Calculated properties

[HSE06] Cr2MnSe4 (No. 227): largest atomic moment = 4.37 μB, magnetisation = 0.84 T, lead of parallel spins over the best other order = 38 meV per magnetic atom
[r²SCAN] RbLiMgI4 (I-4): formation energy = -1.4 eV per atom
[HSE06] beta-PbO2 (No. 136): volume = 14 Å³ per atom [observed: volume 13.88 Å³/atom (diffraction)]
[HSEsol] ZnIBr (No. 33): net magnetic moment = 0.0 μB per atom